[DFT-PBEsol] AgSn2Sb3 (Cc): average volume per atom = 33.4 A^3/atom
[MACE-MPA-0 (machine-learned potential)] YWO4 (Cmmm): average volume per atom = 13.6 A^3/atom
[vdW-DF2] MgLiVO4 (Cmcm), at 10 gigapascals: average volume per atom = 10.4 A^3/atom; vs experimental value: MgLiVO4 (Cmcm) at ambient pressure: volume = 10.80 Å³/atom (293 K, diffraction)
[hybrid DFT (HSE06)] Nb5Ni (Cmmm), +2% biaxial strain in the (001) plane: average volume per atom = 17.0 A^3/atom; vs experimental value: unstrained Nb5Ni (Fd-3m): volume = 16.44 Å³/atom (diffraction)